Simulation summary

r²SCAN predicts that monoclinic Cu2Ga2Se3S in C2, no. 5 has a theoretical band gap of 0.74 eV. When CuGaS0.5Se1.5 (alloy, I-42d) is measured, the band gap is 1.87 eV (experimental value quoted from Samanta).

r2SCAN+D3(BJ) gives Mg2In2S2Se3 in P-3m1 an electron effective mass of 0.17 m_e.